Crystal	Space group	Method	Remark	ΔHf [eV/atom]	measured
Ga4AlN4P	R3m, #160	PET-OMAD-S (machine-learned potential)	-	-0.6	-
rubidium dichloroiodide	P6_3/mmc, #194	WC	-	-1.3	RbICl2 (Pnma): formation enthalpy -491.3 kJ/mol (powder, reaction calorimetry with aqueous silver nitrate)
ZrV2N3	P4/mmm, #123	LDA	doubtful: it includes the strain energy of another functional's geometry	-1.5	-
BaPb2MgO	P4/mmm, #123	r²SCAN	-	-0.8	-
RbBC	P63/mmc	GGA-PBEsol	-	0.4	-
SrNiCuSi	P-6m2, #187	r²SCAN	-	-0.4	-
Hf3PbC	Cmcm, #63	GGA-PBEsol	-	-0.6	-
Ti3Ru	P4/mmm	HSE	doubtful: it includes the strain energy of another functional's geometry	-0.4	-
HgZn4S4Se	Imm2, #44	GGA-PBEsol	-	-0.7	-
Cd3HgTe4	Amm2	r²SCAN	-	-0.4	-
scandium niobate	I4_1/a, #88	r²SCAN	-	-3.3	-
NiZnGa	P42/mmc	GGA-PBEsol	-	-0.3	-